DFT results

Crystal & Space group & Case & observed & Method & Remark & Result \\
\hline
zinc-blende GaN & F-43m & at 4 GPa & GaN (F-43m): Young's modulus = 293 GPa (film, Berkovich nanoindentation), C12 = 149 GPa (film, 515 nm, 295 K, surface Brillouin scattering), C44 = 157.7 GPa (film, 515 nm, 295 K, surface Brillouin scattering); GaN (F-43m) at ambient pressure: C11 = 285 GPa (4.7 K, picosecond acoustics); GaN (hexagonal, P63mc) at ambient pressure: shear modulus = 121 GPa (Voigt average of measured single-crystal stiffnesses) & DFT-PBE & - & shear modulus (VRH average) 103.5 GPa; Hill-averaged Young's modulus 262.4 GPa; c$_{11}$ 268.1 GPa; c$_{12}$ 148.5 GPa; c$_{44}$ 149.4 GPa \\
Co$_2$Ni$_3$Si$_{10}$ & Immm & - & - & SevenNet-l3i5 (machine-learned potential) & - & shear modulus (VRH average) 31.57 GPa; Hill-averaged Young's modulus 89.32 GPa; ν$_H$ 0.415; speed of sound (longitudinal, polycrystalline) 6.665 km s⁻¹; transverse wave speed c$_T$ in a polycrystalline solid 2.542 km s⁻¹; Debye temperature from elastic constants 364.9 K \\
hexagonal lanthanum(III) oxide & - & - & - & DFT (r2SCAN) & - & shear modulus (VRH average) 42.68 GPa; Hill-averaged Young's modulus 114.7 GPa; c$_{11}$ 212.4 GPa; c$_{12}$ 127.1 GPa; c$_{13}$ 85.18 GPa \\
ReMoN$_2$O$_2$ & Pc & - & - & CHGNet 0.3.0 (machine-learned potential) & - & shear modulus (VRH average) 48.77 GPa; Hill-averaged Young's modulus 135.5 GPa; ν$_H$ 0.390; speed of sound (longitudinal, polycrystalline) 5.516 km s⁻¹; transverse wave speed c$_T$ in a polycrystalline solid 2.345 km s⁻¹; Debye temperature from elastic constants 358.4 K \\
Hf$_2$Ag & Cmmm & - & - & PET-OMat-S (machine-learned potential) & - & shear modulus (VRH average) 28.37 GPa; Hill-averaged Young's modulus 77.66 GPa; maximum zone-centre vibrational frequency of the computational cell 132.5 1/cm; energy relative to the I4/mmm ordering 231.1 meV atom⁻¹ \\
PbSnO$_2$ & P4mm & - & - & rev-vdW-DF2 & - & shear modulus (VRH average) 19.98 GPa; Hill-averaged Young's modulus 50.68 GPa; c$_{11}$ 82.77 GPa; c$_{12}$ 75.34 GPa; c$_{13}$ 17.04 GPa \\
InGaNAs & P3m1 & - & - & optB88-vdW & doubtful & shear modulus (VRH average) 25.94 GPa; Hill-averaged Young's modulus 68.82 GPa; c$_{11}$ 96.43 GPa; c$_{12}$ 41.95 GPa; c$_{13}$ 50.90 GPa; c$_{33}$ 121.5 GPa \\
La3Al & Pm-3m & on the lattice of La3Sn & - & PET-OMat-S (machine-learned potential) & - & shear modulus (VRH average) 15.94 GPa; Hill-averaged Young's modulus 40.83 GPa; c$_{11}$ 44.23 GPa; c$_{12}$ 24.51 GPa; c$_{44}$ 21.99 GPa; ν$_H$ 0.281 \\
PbCdSeTe & R3m & - & - & DFT (LDA) & - & shear modulus (VRH average) 24.61 GPa; Hill-averaged Young's modulus 64.88 GPa; c$_{11}$ 92.41 GPa; c$_{12}$ 42.25 GPa; c$_{13}$ 46.60 GPa; c$_{33}$ 79.89 GPa \\
YSc$_2$N$_3$ & I4/mmm & - & - & DFT-PBE & - & shear modulus (VRH average) 136.0 GPa; Hill-averaged Young's modulus 324.9 GPa; c$_{11}$ 361.5 GPa; c$_{12}$ 76.25 GPa; c$_{13}$ 92.24 GPa; c$_{33}$ 351.5 GPa \\
SnZrO$_3$ & Pm$\bar{3}$m & - & - & DFT-PBEsol & - & shear modulus (VRH average) 77.33 GPa; Hill-averaged Young's modulus 201.6 GPa; c$_{11}$ 328.7 GPa; c$_{12}$ 92.02 GPa; c$_{44}$ 57.77 GPa \\
Li$_2$AuAgZn$_2$ & P$\bar{6}$m2 & - & - & SevenNet-l3i5 (machine-learned potential) & - & shear modulus (VRH average) 11.94 GPa; Hill-averaged Young's modulus 33.75 GPa; c$_{11}$ 97.60 GPa; c$_{12}$ 73.14 GPa; c$_{13}$ 34.86 GPa; c$_{33}$ 106.2 GPa \\
HfScTi2Si4 & Pm & - & - & PET-OMAD-S (machine-learned potential) & - & shear modulus (VRH average) 86.36 GPa; Hill-averaged Young's modulus 213.2 GPa \\
Al$_3$Mn & Pm$\bar{3}$m & - & - & DFT (r2SCAN) & doubtful & shear modulus (VRH average) 53.12 GPa; Hill-averaged Young's modulus 131.2 GPa; c$_{11}$ 165.2 GPa; c$_{12}$ 41.17 GPa; c$_{44}$ 47.91 GPa; ν$_H$ 0.235 \\
ordered Sn$_{0.2}$Si$_{0.8}$C & I$\bar{4}$m2 & - & - & PET-OMAD-S (machine-learned potential) & - & shear modulus (VRH average) 147.5 GPa; Hill-averaged Young's modulus 353.7 GPa; c$_{11}$ 430.6 GPa; c$_{12}$ 34.06 GPa; c$_{13}$ 121.7 GPa; c$_{33}$ 346.1 GPa \\
HfSi$_3$C$_2$Ge$_2$ & Pm & - & - & PET-OMat-S (machine-learned potential) & - & shear modulus (VRH average) 64.00 GPa; Hill-averaged Young's modulus 162.3 GPa \\